Calculated properties

GGA-PBEsol run on B2 YbIr finished: mean Fermi velocity = 1.271 10⁵ m/s
r²SCAN run on Pt2Ni5(100) surface [C2/m], 4.0-Å-thick slab finished: surface energy = 2.4 J/m2
SG4 run on Ba2PtSi(010) surface [Amm2], 5.0-Å-thick slab (remark: doubtful: it includes the strain energy of another functional's geometry) finished: surface energy = 0.5 J/m2
GGA-PBEsol run on Sc3As2S, (10-10) thin film, ~10 Å thick ({211} of the parent cubic lattice), outermost Sc replaced by In finished: work function = 4.7 eV
MACE-MPA-0 (machine-learned potential) run on YRh4Ga2Al [R-3m] finished: lowest optical phonon at the zone centre (negative if imaginary) = 104.2 cm⁻¹
HSE run on Nb2Mo3 [R-3m], neutral B interstitial, 35-atom cell, Nb-rich growth conditions (remark: doubtful: it includes the strain energy of another functional's geometry) finished: defect formation energy = 0.9 eV
r²SCAN run on Sr2FeNbO6 [P21/c], neutral missing Sr atom, 40 atoms per supercell (remark: not the ground state; doubtful) finished: net spin moment of the cell = 18 μB, largest spin moment on one atom = 3.824 μB
PET-MAD-S 1.6 (machine-learned potential) run on FrNa2SbS4 [I-42m] finished: volume = 31 Å³/atom
rVV10 run on Pt2Te [P63/mmc] finished: density of states within about 0.4 eV of the Fermi level = 0.466 states/eV per atom
GGA-PBEsol run on NiCu15 [P-6m2], neutral missing Cu atom (site 2 of 5), 48 atoms per supercell finished: density of states within about 0.4 eV of the Fermi level = 0.377 states/eV per atom
r²SCAN run on Ti3CN2 [P4/nmm], neutral missing N atom (site 2 of 2), 48 atoms per supercell finished: density of states within about 0.4 eV of the Fermi level = 0.327 states/eV per atom
LDA run on InGaSb2 [Pm], Sb-site Ge (site 5 of 6), 1/12 substitution (remark: doubtful: it includes the strain energy of another functional's geometry) finished: substitution energy = 0.5 eV
MACE-MPA-0 (machine-learned potential) run on Pt6Pd4Si5 [C2], Pt-site Co (site 5 of 6), 1/12 substitution finished: substitution energy = 0.8 eV
LDA run on NbMnFeAl(110) surface [F-43m], 6.2-Å-thick slab (remark: doubtful: it includes the strain energy of another functional's geometry) finished: surface energy = 2.8 J/m2
r²SCAN run on In2AlP3 [P3m1], In-site Sn (site 3 of 4), 1/16 substitution (remark: doubtful: the k-mesh, or the interpolation on it, may be too coarse) finished: lattice constant a = 4.074 Å, lattice constant c = 20.00 Å, mean distance from the doped site to its 4 nearest neighbours = 2.535 Å, change in volume per atom = 0.097 %
HISS run on Ca2Zn4AlGe3 [P-4m2], Zn-site Ni (site 3 of 3), 1/16 substitution finished: density of states within about 0.4 eV of the Fermi level = 0.159 states/eV per atom
HSE run on ZrRuIrAl [F-43m] finished: computed band gap = 0.7 eV
r²SCAN run on Sb2SSeTe, neutral missing Se atom in a sheet, relative to the pure elements, supercell of 20 atoms (remark: doubtful: it includes the strain energy of another functional's geometry) finished: defect formation energy = 1.5 eV
EAM (force field) run on WCu4Al3(110) surface [P4/mmm], 5.8-Å-thick slab finished: surface energy = 1.6 J/m2
r²SCAN run on Zr2MoGe6 [C222], (001) surface, 13.7 Å film finished: mean distance to the nearest neighbour = 2.683 Å, distance between the film's outermost nuclei = 11.55 Å, shortest distance between two atoms = 2.627 Å
r²SCAN run on KIO3 [Pmn21] finished: volume = 18 Å³/atom; vs experimental value: KIO3 (P1): volume = 17.78 Å³/atom (diffraction)
MACE-MPA-0 (machine-learned potential) run on Ba2Sn3O8 [C2/m] finished: shear modulus (Hill average) = 34.03 GPa, Young's modulus (Hill average) = 90.89 GPa, Poisson's ratio (Hill average) = 0.335, longitudinal speed of sound in a polycrystal = 4.875 km/s, transverse speed of sound in a polycrystal = 2.426 km/s, elastic Debye temperature = 316.7 K
r²SCAN run on Y2Rh2Zn(100) surface [C2/c], 19.1-Å-thick slab finished: mean distance to the nearest neighbour = 2.650 Å, distance between the film's outermost nuclei = 17.40 Å, shortest distance between two atoms = 2.533 Å
HISS run on Fe2Zr3Si4, (010) thin film, slab thickness of about 8 Å, indexed in the ordered cell, Fe atoms nearest the surface replaced with Co finished: net moment = 0.4 μB/atom